Computed values

At the PET-OMat-S (machine-learned potential) level, andalusite (Al₂SiO₅) (external pressure of 4 GPa) shows an average volume per atom of 10.7 Å³/atom. Experiment gives Al2SiO5 (Pnnm) at ambient pressure a volume of 10.70 Å³/atom (298 K, diffraction).